BeSiAs₂(100) surface [P2₁] by r2SCAN => γ_surf 0.89 J m-2
L12 Cu3Ag [Pm-3m] by r2SCAN => net magnetization 0.00 μB per atom
potassium scandium selenide (KSc₃₀Se₄₅) [C2/m] by r2SCAN => volume 26.7 Å3/atom
ordered Cu₃Mg₁.₂Cd₀.₈SbO₆ [P-1] by HSE06 => computed minimum direct band gap 1.83 eV, computed SOC-corrected band gap 1.83 eV
nickel palladium arsenide (NiPdAs₄) [P2₁/c] by r2SCAN+rVV10 => calculated density 7.63 g/cm³, formation energy with respect to competing phases 17 meV atom⁻¹, cohesive energy per atom 3.91 eV/atom, D(EF) 0.20 per eV per atom
AgMg₃Pd(PO₄)₃(10-1) surface [C2/c] by r2SCAN+rVV10 => γ_surf 1.05 J m-2
strontium lanthanum gallium oxide (SrLaGaO₄) [Cmcm] by HSE06 => computed band-gap energy 4.83 eV
KNdS2 [R-3m] by the study of doping limits (r2SCAN+rVV10, against HSE06's band edges) => lowest Fermi level attainable by p-type doping, referenced to the VBM 0.60 eV, n-type Fermi-level limit below EC -0.46 eV, larger of the n-type and p-type doping limits 0.60 eV
intermetallic NbW₃Mo₂(332) surface [Imma] by r2SCAN => γ_surf 3.38 J m-2
Na4Li3Ag2Mg3Te8 [P3m1] by r2SCAN => shear modulus μ 11 GPa, elastic modulus 29 GPa
barium silicide (BaSi) [Cmcm] by r2SCAN+rVV10 => volume 31.1 Å3/atom [expt.: volume = 30.97 Å³/atom (diffraction)]
CuNi4O5 [Pnnm], (130) surface by r2SCAN+U => γ_surf 1.10 J m-2
K₄AgAsSe [R3m] by r2SCAN+rVV10 => computed minimum direct band gap 0.92 eV
Na₂Ca(CO₃)₂ [P-4] by r2SCAN => formation enthalpy -2.08 eV/atom
barium palladium oxide (BaPdO₃) [P6₃/mmc] by HSE06 => computed minimum direct band gap 1.64 eV
K2Th2O5 [C2/m] by r2SCAN => volume 20.0 Å3/atom
barium yttrium hafnium selenide (BaY₂Hf₄Se₁₂) [P-31m] by HSE06 => computed minimum direct band gap 2.58 eV, computed SOC-corrected band gap 1.76 eV
LiLaO(O₂) [P2₁/c] by HSE06 => computed band-gap energy 4.80 eV
ordered Hf₀.₅Ti₀.₅O₂ [P-1] by r2SCAN => bulk modulus B 183 GPa [expt.: Hf0.5Ti0.5O2 (columbite-type (alpha-PbO2), disordered cations, Pbcn): bulk modulus = 147 GPa (ceramic, 300 K, high-pressure x-ray diffraction)]
realgar (As4S4) [P21/c], interstitial H by r2SCAN+rVV10, against HSE06's band edges => energy separation between the deepest defect level and the nearest band edge 1.26 eV, donor depth below Ec 1.29 eV, acceptor charge transition level referenced to the VBM 1.26 eV, formation energy of H_i⁺ at the VBM 0.29 eV
Y₆O₆(CN₂)₂Te [P-3m1] by r2SCAN => ε∞ (r2SCAN) 4.53
Ba₂Sr₃O(O₂)₄ [P1] by HSE06 => computed minimum direct band gap 4.68 eV, computed SOC-corrected band gap 4.67 eV
La₅NSe₄ [P-1] by r2SCAN => volume 26.4 Å3/atom
YScAl [P63/mmc] by r2SCAN => bulk modulus B 63 GPa
cesium mercury chloride (Cs₃HgCl₅) [I4/mcm], (100) slab by RPBE (remark: relaxed again to an a axis 10% longer than its try's) => energy of adsorption of OH (GGA-RPBE) 2.11 eV
K2Pt2V2OS7 [Pmn21], (010) surface by r2SCAN+rVV10 => γ_surf 0.92 J m-2
Li₄Sr₂CaSi₂N₆ [Cm] by an estimate of Ce³⁺'s light (r2SCAN+U ΔSCF and a learned potential's force constants, scaled to measurement) => estimated photon energy of 5d → 4f emission from trivalent cerium 1.41 eV
zirconium niobium telluride (ZrNbTe₄) [P2/m] by r2SCAN+D4 => volume 29.1 Å3/atom
W₂As₃S₄ [P312], Hᵢ by r2SCAN+rVV10, against HSE06's band edges => donor depth below Ec 0.63 eV, acceptor charge transition level referenced to the VBM 0.61 eV, energy separation between the deepest defect level and the nearest band edge 0.61 eV, formation energy of H_i⁺ at the VBM 1.16 eV
Sc₂NCl [P6₃/mmc] by r2SCAN => bulk modulus B 103 GPa
NdAgO2 [R-3m] by HSE06 with spin-orbit coupling where it matters, at 300 K (remark: without spin-orbit coupling) => electron density-of-states effective mass (HSE06) 0.64 m_e
PtGe₃O₈ [P-42₁m] by r2SCAN => shear modulus μ 129 GPa, elastic modulus 332 GPa